- TiNb2CN2 (space group P-3m1): PET-OMat-S (machine-learned potential) formation enthalpy -1.08 eV/atom
- Co6NiPt (space group #187), uniaxial [0001] strain of +0.8%: PBEsol avg. transverse strain εT -0.186 %
- GeSiSn2 (space group #25): PW91 near-Fermi-level density of states (DOS, window half-width ≈ 0.2 eV) 0.065 states/eV per atom
- MgO8Zn7 (space group #160), (10-10)-plane biaxial strain: -1.5%, cell clamped out of plane: PBE calculated direct band gap 0.813 eV
- Ag2AlCo (space group #156), pressurized to 2.5 GPa: r2SCAN volume 14.7 Å³/atom
- LiAlTe2 (space group R-3m): PBE+D3(BJ) formation enthalpy -0.61 eV/atom
- Cd2MgTe8Zn5 (space group #156): SevenNet-0 (machine-learned potential) elastic tensor component C44 11.00 GPa
- CPb9 (space group #82): SevenNet-l3i5 (machine-learned potential) (remark: doubtful: it relaxed to a cell whose proportions differ from the given one's by over 8%) volume 33.3 Å³/atom
- AlB2-type B2Y (space group #191), uniaxial [11-20] strain of -3%: LDA minimum optical phonon frequency ω_min at the Γ point (imaginary modes negative) 359.8 1/cm
- PbSi2S (space group Cm), at 4.5 GPa: LDA calculated band gap 0.00 eV
- B2 AlRu: CHGNet 0.3.0 (machine-learned potential) volume 13.5 Å³/atom [observed: volume 13.39 Å³/atom (diffraction)]
- AlMo2N6Zr3 (space group #156), uniaxial [0001] strain of +1.5%: PET-OMAD-S (machine-learned potential) strain-induced change in total energy 3.358 meV atom⁻¹, uniaxial normal stress (compression negative) 7.016 GPa
- marcasite-type FeSe2 (space group #58): PBE (remark: doubtful) lattice parameter a 4.809 Å, b 5.788 Å, c-axis lattice parameter 3.606 Å, volumetric mass density 7.075 g cm⁻³, average nearest-neighbor distance 2.372 Å, shortest Fe–X distance (X in the first shell) 2.372 Å [observed: a = 4.804, b = 5.784, c = 3.586 Å (diffraction, on the paper's own axes), density 7.21 g/cm³ (ferroselite)]
- AlAs3In2 (space group #119): r2SCAN volume 26.5 Å³/atom
- Ge2Sc2Te5 (space group #164), uniaxial [0001] strain of +0.75%: rev-vdW-DF2 lattice parameter a 4.164 Å, c-axis lattice parameter 17.19 Å, volumetric mass density 5.619 g cm⁻³, average nearest-neighbor distance 2.918 Å, shortest Te–X distance (X in the first shell) 2.844 Å, d_max from Te to its first coordination shell 3.068 Å
- AlB2N3 (space group P63mc), -0.5% biaxial strain in the (0001) plane: HSE06@PBE calculated band gap 5.05 eV